| Formula | Symmetry | Method | Theoretical band gap [eV] | lab value |
|---|---|---|---|---|
| Cd2HgZnS4 | P3m1 | HSE06@PBE | 1.63 | - |
| GaAlO3 | R-3 | LDA | 3.58 | GaAlO3 (alloy, R-3c): band gap 6.45 eV (film, XPS energy-loss onset) |
| orthorhombic GaAl4As5 | Imm2 | HSE06@PBE | 2.07 | - |
| monoclinic Hg2SeTe | P2 | HSE06@PBE | 0.82 | - |